[MS2] ScAl3N4 (P3m1): V/N = 11.4 Å³/atom
[MACE-MPA-0 (machine-learned potential)] beta-PbO2 (P42/mnm), pressurized to 1.5 GPa: V/N = 14.6 Å³/atom [measured: PbO2 (P42/mnm) at ambient pressure: volume = 13.88 Å³/atom (diffraction)]
[PET-OMat-S (machine-learned potential)] antifluorite Li2Te, pressurized to 1.5 GPa: V/N = 21.8 Å³/atom [measured: Li2Te (Fm-3m) at ambient pressure: volume = 22.93 Å³/atom (diffraction)]
[PBE+D3] SrGaSnH (P3m1), uniaxial [0001] strain of +3%: V/N = 22.7 Å³/atom [measured: unstrained SrGaSnH (P3m1): volume = 22.59 Å³/atom (diffraction)]
[r2SCAN] TaRhW2 (P4/mmm): V/N = 16.0 Å³/atom
[PBEsol] TaAs (P-62m): V/N = 19.5 Å³/atom
[LDA] O3-NaScO2 (R-3m): V/N = 11.1 Å³/atom [measured: volume = 11.77 Å³/atom (diffraction)]
[PET-OMat-S (machine-learned potential)] wurtzite BP: V/N = 11.8 Å³/atom [measured: BP (F-43m): volume = 11.77 Å³/atom (diffraction)]
[PBEsol] cubic SrF2 (Fm-3m): V/N = 16.0 Å³/atom [measured: volume = 15.54 Å³/atom (diffraction)]
[r2SCAN] Ba2N (R-3m), -1.2% biaxial strain in the (0001) plane: V/N = 34.8 Å³/atom [measured: unstrained Ba2N (R-3m): volume = 35.03 Å³/atom (293 K, diffraction)]
[PBE] rocksalt TaC: V/N = 11.2 Å³/atom [measured: volume = 11.04 Å³/atom (diffraction)]
[LDA] K2S (Fm-3m): V/N = 30.9 Å³/atom [measured: volume = 33.65 Å³/atom (diffraction)]
[WC] C (Fd-3m), -0.8% biaxial strain in the (001) plane: V/N = 5.7 Å³/atom [measured: unstrained C (Fd-3m): volume = 5.67 Å³/atom (diffraction)]
[PET-OMAD-S (machine-learned potential)] Ga2AlAs3 (P3m1): V/N = 22.8 Å³/atom
[LDA] NaAlSi (P4/nmm): V/N = 19.8 Å³/atom [measured: volume = 21.03 Å³/atom (diffraction)]
[PBEsol] Ti2CuAl (I4/mmm): V/N = 14.7 Å³/atom